Simulation summary

Na2AcBiSe4 (space group P2/m) was studied in B3PW91, where its calculated lowest direct bandgap equals 2.830 eV.

AlIn₃Sb₄ (space group Pm) (on the lattice of Ga3AlSb4) was studied in HSE06, where its calculated lowest direct bandgap equals 1.260 eV.

Within BEEF-vdW, CuLi₄NCl₂ (space group Immm) is found to have a calculated lowest direct bandgap of 1.543 eV.

MgZn2S3 (space group Cmc21) was studied in HSE06, where its calculated lowest direct bandgap equals 3.831 eV.

Na₂PH (space group I4mm) was studied in HSE06, where its calculated lowest direct bandgap equals 2.231 eV.

TiCdLiNaO₄ (space group I4̄) (+3% biaxial strain in the (001) plane) was studied in r2SCAN+D3(BJ), where its calculated lowest direct bandgap equals 4.204 eV.

Experiment gives unstrained Cu2SiS3 (Cc) a band gap of 2.56 eV (powder). Within B3LYP, monoclinic Cu₂SiS₃ (+3% biaxial strain in the (001) plane) is found to have a calculated lowest direct bandgap of 2.722 eV.

Cu2CdSiSe4 (space group Pmn21) (+6.75% shear strain between [100] and [001]) was studied in HSE06, where its calculated lowest direct bandgap equals 1.521 eV, its E_strained − E_unstrained equals 7.249 meV per atom and its stress in shear equals 1.503 GPa.

ZnMg₂O₃ (space group P6̄m2) was studied in LMBJ, where its calculated lowest direct bandgap equals 4.382 eV.

As measured, GaAs (F-43m) has a band gap of 1.4 eV (300 K). wurtzite GaAs was studied in MS1, where its calculated lowest direct bandgap equals 0.645 eV.

Within PBEsol0, Ga8PAs6Sb (space group R3m) is found to have a calculated lowest direct bandgap of 1.040 eV.

AlGa₂In₂N₅ (space group Imm2) was studied in PBEsol, where its calculated lowest direct bandgap equals 0.663 eV.

AuPS₂ (space group Cm) was studied in DD-RSH-CAM+SOC, where its calculated lowest direct bandgap equals 1.148 eV.

Within HSE06, CuAl2Se3I (space group Cm) is found to have a calculated lowest direct bandgap of 2.420 eV.

Within HSE06, Cd2HgZn3Te6 (space group P3m1) is found to have a calculated lowest direct bandgap of 1.236 eV.

HgBa₃N₂O (space group P4/mmm) was studied in HSE06, where its calculated lowest direct bandgap equals 0.990 eV, its isotropic shear modulus μ (Hill approximation) equals 31.34 GPa, its Hill-averaged Young's modulus equals 80.28 GPa, its single-crystal elastic constant C11 equals 92.58 GPa, its single-crystal elastic constant C12 equals 30.13 GPa and its single-crystal elastic constant C13 equals 40.73 GPa.

Within r2SCAN0, SrThI6 (space group R-3) is found to have a calculated lowest direct bandgap of 5.228 eV.

When CuScS2 (P3m1) is measured, the smallest direct gap is 2.3 eV (optical absorption). CuScS₂ (space group P3m1) was studied in SOGGA, where its calculated lowest direct bandgap equals 1.504 eV.

Na₃SbTe₃ (space group R3m) was studied in evGW0@PBEsol, where its calculated lowest direct bandgap equals 1.545 eV.

Cu2HgGeS2Se2 (space group Fmm2) (on the lattice of Cu2HgSnS2Se2) was studied in HLE17, where its calculated lowest direct bandgap equals 0.321 eV.

BaO₂ (space group Immm) was studied in PBEsol, where its calculated lowest direct bandgap equals 2.006 eV.

In experiments on Al0.75Ga0.25N (alloy, wurtzite, P63mc), the band gap is 5.25 eV (film, 300 K, deep-UV photoluminescence). Within GLLB-SC, Al₃GaN₄ (space group P3m1) (+2.4% uniaxial strain along [0001]) is found to have a calculated lowest direct bandgap of 4.962 eV.

Within r2SCAN+D3(BJ), MgGeP₂O₈ (space group C2/m) (+1% uniaxial strain along [001]) is found to have a calculated lowest direct bandgap of 4.493 eV.

Zn₅HgS₄Te₂ (space group R3) was studied in SCAN0, where its calculated lowest direct bandgap equals 2.325 eV.